With HSE06, we obtain for NbRuPt2 in P4/mmm a formation energy per atom of -0.67 eV per atom.

With PBEsol, we obtain for AgBO$_2$ in Cc, #9 a lowest optical phonon frequency at Γ (imaginary shown as negative) of 58.91 cm-1, a one-third of the trace of the high-frequency dielectric tensor of 3.606 and a n$_{avg}$ (long-wavelength limit, mean over directions) of 1.899.

Calculations on CaCuNiGa2 in I-4m2 with PBEsol yield a density of states N(E) averaged over approximately E$_F$ ± 0.2 eV of 0.533 states/eV per atom, an intraband plasma frequency ω$_p$ (isotropic average) of 5.956 eV, a bare in-plane plasma frequency ω$_p$,ab of 6.140 eV, a product of resistivity and electron mean free path, averaged over directions of 9.323 10⁻¹⁶ Ω m² and a (ρλ)_ab of 8.467 10⁻¹⁶ Ω m².

With r2SCAN, we obtain for Ta$_5$Ru in Cmmm, #65 (+4.5% uniaxial strain along [100], other dimensions held) a mean nearest-neighbour (NN) spacing of 2.769 Å, a minimum distance from Ru to its nearest neighbors of 2.733 Å and a longest Ru bond length in the first coordination shell of 2.913 Å.

With PBEsol, we obtain for MgLaZnIn2 in I-4m2 a density of states N(E) averaged over approximately E$_F$ ± 0.2 eV of 0.288 states/eV per atom, an isotropic shear modulus μ (Hill approximation) of 32.47 GPa, a Young's modulus (Voigt–Reuss–Hill average) of 82.29 GPa, a C$_{11}$ of 90.14 GPa, a C$_{12}$ of 43.63 GPa and a C$_{13}$ of 41.85 GPa.

Calculations on L12 FePd3 in Pm-3m (at 5 GPa) with PBEsol yield a volume of 13.7 Å³/atom.

With PET-OMAD-S (machine-learned potential), we obtain for BaMg2N2 in P-3m1 a volume of 15.6 Å³/atom.

Calculations on Ta3V3N4 in P4mm with PBEsol yield a formation energy per atom of -1.06 eV per atom.

With HSEsol, we obtain for CrCuTe4 in P2/m (+1.5% biaxial strain in the (100) plane) a density of states N(E) averaged over approximately E$_F$ ± 0.2 eV of 0.203 states/eV per atom, a spin polarization around the Fermi energy of 28.27 %, a maximum local spin moment of 3.371 μB, an E(ε) − E(0) of 3.194 meV/atom and an average in-plane normal stress (+ tensile, − compressive) of 1.325 GPa.

With PET-OMat-S+D3(BJ) (machine-learned potential), we obtain for Ba$_2$HfPdO$_6$ in Fm-3m, #225 a bulk modulus B$_0$ of 156 GPa.

Calculations on Al$_2$Se$_5$ in C2/m, #12 with r2SCAN+rVV10 yield a hole conductivity effective mass (directional harmonic mean) of 0.808 m_e.

Calculations on LiCo$_2$Si in Fm-3m, #225 with PBEsol (remark: without LO-TO splitting) yield a highest Γ-point phonon frequency of 554 cm-1.

With r2SCAN+SOC, we obtain for TaPd$_2$ in Immm, #71 (-2.25% uniaxial strain along [001], other dimensions held) a calculated E$_{gap}$ of 0.00 eV.

Calculations on La$_4$Ni$_2$Zn$_2$BC in I4/mmm, #139 with LDA yield a density of states N(E) averaged over approximately E$_F$ ± 0.4 eV of 0.745 states/eV per atom.

Calculations on ZnCd$_3$O$_2$S$_2$ in C2, #5 with PBEsol yield a formation energy per atom of -0.87 eV per atom.

With PBEsol, we obtain for Lu$_3$InC$_6$N$_{12}$ in R3, #146 (remark: doubtful: two programs disagree under PBEsol) an electron effective mass m* of 2.10 m_e.

Calculations on Pb5SSe2Te2 in R3m with LDA (remark: doubtful: the gap is so narrow that the bands may be inverted) yield an electron effective mass m* of 0.10 m_e.

With r2SCAN, we obtain for Pb$_5$S$_2$Se$_2$Te in R3m, #160 (+1% uniaxial strain along [0001]) a volume of 29.4 Å³/atom.

Calculations on BiCuO$_2$ in P6$_3$/mmc, #194 with r2SCAN yield a calculated E$_{gap}$ of 0.62 eV.

With PET-OMAD-S (machine-learned potential), we obtain for Zr$_4$AlB$_7$ in P-6m2, #187 a bulk modulus B$_0$ of 200 GPa.

With vdW-DF3-opt2, we obtain for CsAg2RhCl6 in No. 148 a calculated lowest direct band-gap energy E$_{dir}$ of 1.573 eV.

With r2SCAN, we obtain for ZnTe in P6$_4$22, #181 (+0.75% uniaxial strain along [0001]) a calculated E$_{gap}$ of 1.03 eV. When unstrained ZnTe (F-43m) is measured, the band gap is 2.26 eV.

Calculations on ordered MoS$_{0.5}$Te$_{1.5}$ in P-3m1, #164 (-1% biaxial strain in the (0001) plane) with rVV10 yield a volume of 24.0 Å³/atom.

With rev-vdW-DF2, we obtain for CaZn2P in Cm (on the lattice of CaAu2P) a density of states N(E) averaged over approximately E$_F$ ± 0.2 eV of 0.409 states/eV per atom and an average electron speed at the Fermi level of 5.065 10⁵ m/s.

With PBEsol, we obtain for Ru$_5$Ag$_3$ in Amm2, #38 (remark: without LO-TO splitting) a highest Γ-point phonon frequency of 242 cm-1.

With PBEsol, we obtain for stannite Ag$_2$ZnSnS$_4$ (+1.5% biaxial strain in the (001) plane, other dimensions held) (remark: without LO-TO splitting) a highest Γ-point phonon frequency of 315 cm-1.

Calculations on Pb$_3$CdSn$_2$Te$_6$ in Amm2, #38 with HSE06 yield a formation energy per atom of -0.38 eV per atom.

Calculations on BeAu$_2$GeO$_4$ in I-4, #82 with HISS+SOC (remark: doubtful) yield a calculated E$_{gap}$ of 0.87 eV.

With PET-OMat-S+D3(BJ) (machine-learned potential), we obtain for W2SnS3Se3 in Cm (+1.6% biaxial strain in the (001) plane, other dimensions held) (remark: without LO-TO splitting) a highest Γ-point phonon frequency of 350 cm-1.

With HSE06, we obtain for CrB-type NiB (-4.5% uniaxial strain along [010]) a volume of 7.7 Å³/atom. When unstrained NiB (Cmcm) is measured, the volume is 8.02 Å³/atom (diffraction).

With r2SCAN0, we obtain for In$_6$GaSb$_2$As$_5$ in R3m, #160 a calculated E$_{gap}$ of 0.59 eV.

With PBEsol, we obtain for CdCN$_2$ in R-3m, #166 (+2.4% shear strain between [11-20] and [1-100]) (remark: without LO-TO splitting) a highest Γ-point phonon frequency of 2044 cm-1.